Calculated properties

Crystal  Space group  Case  observed  Theory  Remark  Result
PbSiSe3  R3m  -  -  rev-vdW-DF2  without LO-TO splitting  highest phonon wavenumber at q = 0 (without LO–TO splitting) 412 cm-1
GeBi2STe3  -  2D sheet  -  DFT-LDA  -  average nearest-neighbour interatomic distance 2.911 Å; thickness between the outermost atoms 10.54 Å; a-axis lattice constant 4.140 Å; mean Bi-site bond distance (CN = 6) 2.973 Å
SbFeO2F2  C2/c  (100) biaxial strain, ε = +2%  unstrained SbFeO2F2 (C2/c): volume 13.15 Å³/atom (293 K, diffraction)  r2SCAN meta-GGA  -  mean atomic volume 13.6 Å^3/atom
Pb3GeSe4  P4/mmm  -  -  SevenNet-0 (machine-learned potential)  without LO-TO splitting  highest phonon wavenumber at q = 0 (without LO–TO splitting) 154 cm-1
Fe3Si  Fm-3m  -  ordered moment 1.2 μB (for Fe)  DFT (PBE)  -  density of states within about 0.2 eV of the Fermi energy 0.708 states/eV per atom; average Fermi velocity 2.740 10⁵ m/s; spin polarisation in the vicinity of the Fermi level -10.74 %; max. atomic spin moment ms 2.457 Bohr magnetons
ordered Sn1.5Ge1.5N4  Pm  -  -  DFT (PBE)  -  mean atomic volume 14.9 Å^3/atom
BiSbO4 (bismuth antimonate)  Cmmm  +2.4% [001] uniaxial strain  unstrained BiSbO4 (C2/c): highest zone-centre phonon 783 cm⁻¹ (powder, Raman)  DFT (PBE)  without LO-TO splitting  highest phonon wavenumber at q = 0 (without LO–TO splitting) 659 cm-1
CdHgSeTe  P3m1  -1.5% uniaxial strain along [0001]  -  r2SCAN meta-GGA  -  mean atomic volume 32.1 Å^3/atom